DFT results

With r²SCAN+D3(BJ), we obtain for AlZnAsO in #29 a formation energy of -1.13 eV/atom.
With SevenNet-0 (machine-learned potential), we obtain for Na2RbP in #166 (remark: doubtful: it relaxed to a cell whose proportions differ from the given one's by over 8%) a formation energy of -0.22 eV/atom.
With vdW-DF-cx, we obtain for Be4Li2NaKP4 in #12 (remark: doubtful: it includes the strain energy of another functional's geometry) a formation energy of -0.52 eV/atom.
With DFT (LDA), we obtain for YH2S2Cl in #11 (remark: doubtful: it includes the strain energy of another functional's geometry) a formation energy of -1.33 eV/atom.
With PET-OMAD-S (machine-learned potential), we obtain for Ga2In3N5 in #160 a formation energy of -0.18 eV/atom.
Calculations on TlInTi2O7 in C2 with DFT (LDA) (remark: doubtful: it includes the strain energy of another functional's geometry) yield a formation energy of -2.47 eV/atom.
With PET-MAD-S 1.6 (machine-learned potential), we obtain for Hg2Zn3MgS5Se in #8 a formation energy of -0.82 eV/atom.
Calculations on PdSn2 in Fm-3m with hybrid DFT (HSE06) yield a formation energy of -0.45 eV/atom. As measured, PdSn2 (I41/acd) has a formation enthalpy of -150 kJ/mol (at 300 K, by direct drop calorimetry).